First-principles data

Formula & Space group & Case & Theory & Remark & Result & expt. \\
\hline
TiPt$_2$Al & P4/mmm, #123 & - & PET-OMat-S (machine-learned potential) & - & C$_{44}$ 104.7 GPa; ν (Hill average) 0.344; polycrystalline longitudinal elastic wave velocity v$_l$ 4.506 km/s; transverse wave speed c$_T$ in a polycrystalline solid 2.198 km/s; Debye temperature Θ$_D$ from the average sound velocity 297.8 K & - \\
Cd2HgO3 & Imm2 & - & HLE17 & - & direction-averaged hole mass m$_h$ (harmonic mean) 0.275 m_0 & - \\
KZnP & - & (11-20) film, about 8 Å thick, with Cs for the outermost K & DFT (LDA) & - & calculated E$_{gap}$ 1.06 eV & - \\
TlPtAsO$_6$ & P312, #149 & (11$\bar{2}$0) surface plane, 10.2 Å thick layer & DFT (LDA) & - & valence band maximum below the vacuum level 7.05 eV & - \\
ordered In$_{0.25}$Ga$_{0.25}$Al$_{0.5}$Sb & Amm2, #38 & - & DFT-r2SCAN & - & a 4.427 Å; lattice constant b 8.868 Å; unit cell dimension c 24.96 Å & - \\
Y$_2$PdGe$_2$ & P4/mbm, #127 & - & optB88-vdW & - & calculated E$_{gap}$ 0.00 eV & - \\
Nb4VIr5 & P4/mmm & (110) surface, 4.0 Å film & DFT-r2SCAN & - & calculated E$_{gap}$ 0.00 eV & - \\
ordered Nb$_2$BSn$_{0.5}$Ge$_{0.5}$ & P$\bar{6}$m2, #187 & (11$\bar{2}$0) surface plane, 8.2 Å thick layer & HISS & - & vacuum work function 3.96 eV & - \\
Nb$_{12}$Ga$_6$B$_5$C & P$\bar{3}$1m, #162 & - & BEEF-vdW & - & mean atomic volume 15.2 Å3/atom & - \\
Ba$_2$V$_5$O$_9$ & P4/mmm, #123 & phosphorus substitutional on oxygen (P$_\text{O}$) (site 4 of 4), 1 in every 18 substituted & r2SCAN+rVV10 & - & density of states N(E) averaged over approximately E$_F$ ± 0.4 eV 0.373 states/eV per atom & - \\
Hf$_2$TiGeO$_8$ & P2/m, #10 & neutral oxygen vacancy (V$_\text{O}$) (next to 2 Hf and 1 Ti), 24-atom host supercell & DD-RSH-CAM & - & calculated widest band gap in the vicinity of the Fermi level 2.939 eV; calculated occupied-unoccupied gap 1.849 eV & - \\
Ta5WC6 & C2/m & N substituting for C (next to 4 Ta and 2 W), 1 in 18 & DFT-PBEsol & - & density of states N(E) averaged over approximately E$_F$ ± 0.4 eV 0.349 states/eV per atom & - \\
Mg6TeSe5 & C2/m & - & DFT-r2SCAN & - & modulus of rigidity (Hill average) 43.12 GPa; Hill Young's modulus E$_H$ 105.2 GPa; mixing enthalpy with respect to Fm$\bar{3}$m MgSe and Fm$\bar{3}$m MgTe 19.14 meV/atom; ν (Hill average) 0.219; polycrystalline longitudinal elastic wave velocity v$_l$ 5.277 km/s; transverse wave speed c$_T$ in a polycrystalline solid 3.164 km/s & - \\
YWN$_3$ & Cmcm, #63 & (001) surface plane, 12.0 Å thick layer & DFT-HSE06 & - & valence band maximum below the vacuum level 7.06 eV & - \\
chalcopyrite CuInS$_2$ & I$\bar{4}$2d, #122 & rhodium substitutional on copper (Rh$_\text{Cu}$), 1 in every 8 substituted & optB88-vdW & doubtful: the moment doesn't fit the electron count, so bands are partly filled on this k-mesh & net spin magnetisation per cell 1.111 μ_B; maximum site-projected spin moment 0.684 μ_B & - \\
NbV$_5$W$_4$ & P4/mmm, #123 & (110) surface plane, 6.5 Å thick layer & DFT-HSE06 & - & vacuum work function 4.96 eV & - \\
Ba2Mg17 & R-3m & Sr substituting for Ba, 1 in 4 & DFT-PBEsol & - & substitution energy E$_{sub}$ 0.22 eV & - \\
GeAs2Te4 & R-3m & sheet, 1 layer & r2SCAN+rVV10 & - & electron affinity 4.27 eV & - \\
Hf$_5$Nb$_3$CN$_7$ & Pm, #6 & - & DFT-r2SCAN & - & density of states N(E) averaged over approximately E$_F$ ± 0.4 eV 0.367 states/eV per atom & - \\
La$_3$FeAl$_3$Si$_2$ & P$\bar{6}$2m, #189 & (10$\bar{1}$0) surface plane, 6.1 Å thick layer & HISS & doubtful: it includes the strain energy of another functional's geometry & surface formation energy 0.68 J/m² & - \\
Ti5Cu & Cmmm & (100) surface, 4.0 Å film & TM & - & vacuum work function 3.78 eV & - \\
Fe2PdNi6 & C2/m & (001) surface, 7.1 Å film & DFT-r2SCAN & - & vacuum work function 4.33 eV & - \\
wurtz-stannite Ag$_2$CdSiS$_4$ & - & bismuth substitutional on cadmium (Bi$_\text{Cd}$), 1 in every 4 substituted & DFT-r2SCAN & - & calculated widest band gap in the vicinity of the Fermi level 0.867 eV; calculated occupied-unoccupied gap 0.867 eV & undoped Ag2CdSiS4 (Pmn21): band gap 2.56 eV (powder, diffuse reflectance) \\
ordered GeSb$_2$Se$_{1.5}$Te$_{2.5}$ & R3m, #160 & - & rVV10 & - & calculated occupied-unoccupied gap 0.147 eV & - \\